First-principles data

o-lithium manganese(III) oxide, biaxially strained by +1% in the (010) plane; PBEsol; average volume per atom: 9.1 Å³ per atom; vs experiment: unstrained LiMnO2 (Pmmn): volume = 9.24 Å³/atom (diffraction)
RhCo₄Ni in P3m1, ε_[11̄00] = +0.75%, uniaxial; PBEsol; average volume per atom: 11.1 Å³ per atom
Co₅Ag₂Cu in P3m1; PBEsol; density of states within about 0.2 eV of the Fermi energy: 0.831 states/eV per atom; spin polarization near the Fermi level: -60.28 %; maximum local spin moment: 1.654 μ_B
Al₃P₃N₈ in P6̄; r2SCAN; calculated smallest valence-to-conduction band gap at the same k-point: 0.808 eV
spinel nickel cobalt sulfide; r2SCAN; density of states within about 0.4 eV of the Fermi energy: 0.488 states/eV per atom
SrAl₂ZrO₆ in Imm2; PBE; average volume per atom: 10.6 Å³ per atom
BaCd₂P₂ in P3̄m1; PBE; average volume per atom: 26.1 Å³ per atom
InGaAsSb in R3m, biaxially strained by -1% in the (0001) plane; PBE+D3(BJ); density of states within about 0.2 eV of the Fermi energy: 0.098 states/eV per atom
CaPbSn₂O₆ in Amm2, at a pressure of 4 GPa; PBE; longest Pb bond length in the first coordination shell: 2.686 Å; ΔV/V_0: -2.998 %
silicon dioxide in I4₁/amd, +4.5% biaxial (100) strain at constant perpendicular cell length; SevenNet-0 (machine-learned potential); ΔE vs. the undeformed cell: 45.04 meV per atom; direction-averaged in-plane stress σ_ip (positive for tension): 17.50 GPa
AlP2N3 in Fmm2; optB88-vdW; ΔH_f: 0.08 eV/atom
ilmenite-type ZnTiO3 in R-3, +2.4% biaxial strain in the (11-20) plane; PBEsol; average volume per atom: 10.5 Å³ per atom